Crystal; Symmetry; Theory; Volume [Å³ per atom]; observed
Hg4Zr11N10; P-3m1, trigonal; r2SCAN meta-GGA; 14.1; -
Ta2O5; C2/m; HSE06 hybrid DFT; 18.1; Ta2O5 (Pmmm): volume = 12.73 Å³/atom (diffraction)